When TaInO4 (space group #65) is calculated with DFT (PBEsol), the calculated Eg^dir is 2.498 eV.
When the (110) surface of ScNbO4 (space group C2/m) (11.1 Å film) is calculated with WC, the calculated E_gap is 3.31 eV. Measurements on ScNbO4 (P2/c) find an optical gap of 4.8 eV (from a fit with excitons, not a Tauc plot, at room temperature, by diffuse reflectance, on a powder).
We ran r2SCAN+rVV10 on NbPt2Se3Te3 (space group Cm) and found that its density of states within about 0.4 eV of the Fermi energy is 0.511 states/eV per atom.
We ran HSE06 hybrid DFT on phosphorus replacing arsenic in InBaAs (space group #62) (25% P-doped) and found that its density of states within about 0.4 eV of the Fermi energy is 0.145 states/eV per atom.
When a neutral Se vacancy (site 5 of 6) in Pt5S3Se6Te (space group P3m1) (45-atom cell, from the pure elements) is calculated with SevenNet-0 (machine-learned potential) (remark: doubtful: it includes the strain energy of another functional's geometry), the energy of formation is 0.42 eV.
We ran HSE06 hybrid DFT on the InPt5 (0 1 0) surface (space group #12) (d_slab = 8.5 Å) and found that its density of states within about 0.2 eV of the Fermi energy is 0.684 states/eV per atom.
When the Sn4Co (1 0 0) surface (space group #125) (d_slab = 12.4 Å) is calculated with r2SCAN meta-GGA (remark: doubtful), the density of states within about 0.2 eV of the Fermi energy is 0.474 states/eV per atom.
When ZrS3 (space group #11) is calculated with r2SCAN+D3(BJ), the length of lattice vector a is 5.134 angstrom, the b lattice parameter is 3.633 angstrom, the unit-cell parameter c is 8.982 angstrom, the crystal density is 3.745 g cm⁻³, the mean NN distance is 2.332 angstrom and the lattice parameter β (conventional cell) is 97.27 degrees. As measured, it has a = 5.134, b = 3.636, c = 9.003 Å (powder XRD, on the paper's own axes) and a density of 3.82 g/cm³.